Computed values

Crystal  Space group  Case  Functional  Remark  Result  observed
SnAlAgSc  Pmmm  -  PBEsol  -  bulk modulus B0 89 GPa  -
Ni5Sc4Y  P4/mmm  lattice fixed to that of YSc4Ir5  r²SCAN  -  mean distance to the closest neighbouring atom 2.793 Å; mean distance between the Ni site and its first-shell neighbors 2.959 Å  -
SrHfGe2O6  F-43m  -  MACE-MPA-0 (machine-learned potential)  -  average volume per atom 12.4 A^3/atom  -
SnSc2S4  Cmcm  -  r²SCAN  -  unit-cell edge length a 3.761 Å; cell parameter along the b axis 12.44 Å; unit cell dimension c 12.88 Å; mass density 3.713 g/cm³; mean distance to the closest neighbouring atom 2.589 Å  -
AlLaS3  R-3c  +3% [1-100] uniaxial strain, lateral dimensions fixed  HSE06  -  strain energy Es 6.493 meV/atom; axial stress under uniaxial loading (tensile positive) 3.516 GPa  -
FeCuBr2I2  P1  +1% (001) biaxial strain  r²SCAN  -  theoretical bandgap 0.86 eV  -
Al3Cu2Gd  P6/mmm  -  PBEsol  -  polycrystalline transverse sound velocity 3.432 km s⁻¹; Debye temperature (elastic) 445.0 K  -
SnNa2MgSe4  I-4  -  r²SCAN  -  average volume per atom 29.4 A^3/atom  -
Cd3PdGa3Sn2  P-62m  -  PET-MAD-S 1.6 (machine-learned potential)  -  lowest Γ-point phonon frequency excluding acoustic modes (imaginary reported as negative) 47.37 cm⁻¹  -
Co5Ir  P-62m  -  LDA (VWN)  -  electronic DOS in a window of about ±0.2 eV centered on the Fermi energy 1.379 states/eV per atom; electron spin polarization in an energy window around EF 4.34 %; maximum spin magnetic moment on a single atom 1.613 μ_B  -
Ti6W5Al  Immm  -  r²SCAN  -  average volume per atom 16.0 A^3/atom  -
Ni2CuSn  Fm-3m  -2% biaxial strain in the (111) plane  HSEsol  -  average volume per atom 12.3 A^3/atom  unstrained Ni2CuSn (Fm-3m): volume = 13.05 Å³/atom (diffraction)
CsK2Au3C6  C2/m  -  HSE06  -  unit-cell edge length a 12.10 Å; cell parameter along the b axis 6.458 Å; unit cell dimension c 8.280 Å; mass density 4.534 g/cm³; mean distance to the closest neighbouring atom 1.901 Å; conventional-cell β 98.20 °  -
In3Se3S  R-3m  -  PBEsol  -  formation energy from the elements -0.47 eV atom⁻¹  -
CuCaO2  Pmmn  -  MS0  doubtful: it includes the strain energy of another functional's geometry  formation energy from the elements -1.71 eV atom⁻¹  -
MgSbF5  Immm  -  PBEsol  doubtful  me* 0.82 mₑ  -
IrCr5  P4/mmm  +3% (001) biaxial strain  PBEsol  doubtful  net magnetic moment μ 0.29 μB/atom  -
wurtzite InSb  -  -  RPA@r2SCAN  -  formation energy from the elements -0.16 eV atom⁻¹  InSb (cubic, F-43m): formation enthalpy = -30.5 kJ/mol (298 K)
Sn5Ba  P6/mmm  -  PBEsol  -  formation energy from the elements -0.39 eV atom⁻¹  -
Sc2Pd2Pb  P4/mbm  +1.5% biaxial strain in the (110) plane  HSE06  -  electronic DOS in a window of about ±0.2 eV centered on the Fermi energy 0.402 states/eV per atom; average in-plane stress (tensile positive) 2.119 GPa  -
Sn3HfS8  P3m1  -  r2SCAN+D3(BJ)  -  mass density 4.790 g/cm³; mean distance to the closest neighbouring atom 2.559 Å; unit-cell edge length a 3.648 Å; unit cell dimension c 23.79 Å; average of the 6 shortest interatomic distances from the Hf site 2.540 Å  -
CsGeTaS5  P-1  +2.4% (001) biaxial strain  r²SCAN  -  longest Ta–X distance (X = first-shell neighbor) 2.659 Å; (001) out-of-plane strain -1.740 %  -
Bi2Fe2Ra  I4/mmm  -  PBEsol  -  mass density 9.892 g/cm³; mean distance to the closest neighbouring atom 2.874 Å; unit-cell edge length a 3.871 Å; unit cell dimension c 16.93 Å; average of the 4 shortest interatomic distances from the Fe site 2.687 Å  -
CCl2F3I  Cmce  -  rVV10  -  formation energy from the elements -1.09 eV atom⁻¹  -
Pd2Ge  P4/nmm  +2.4% (001) biaxial strain  PBEsol  -  average volume per atom 15.6 A^3/atom  -
V3Ru2Fe  P4/mmm  at 12 GPa  PBEsol  -  unit-cell edge length a 2.909 Å; unit cell dimension c 8.566 Å; mass density 9.412 g/cm³; mean distance to the closest neighbouring atom 2.487 Å; mean distance between the V site and its first-shell neighbors 2.627 Å  -
AuNaCaGeS4  C2  -4.5% equibiaxial strain in (010), other strain components zero  GLLB-SC  -  orientationally averaged effective hole mass (harmonic average) 0.936 mₑ  -
21R-SiC  R3m  at p = 6 GPa  PBEsol  -  theoretical lowest direct bandgap 2.835 eV  SiC (cubic, F-43m) at ambient pressure: smallest direct gap = 6.0 eV (300 K)
TiMo2S2Se4  P3m1  at 0.5 GPa  rVV10  -  single-crystal elastic constant C44 18.12 GPa; νH 0.245  -
Ni2Cu4Ti2B  I4/mmm  -  r²SCAN  -  average volume per atom 11.9 A^3/atom  -
AlCuTi2  Pmmm  -1.5% (001) biaxial strain  PET-OMat-S (machine-learned potential)  -  average volume per atom 15.1 A^3/atom  -
WSTe  P2/m  -  r²SCAN  -  electronic DOS in a window of about ±0.2 eV centered on the Fermi energy 0.337 states/eV per atom  -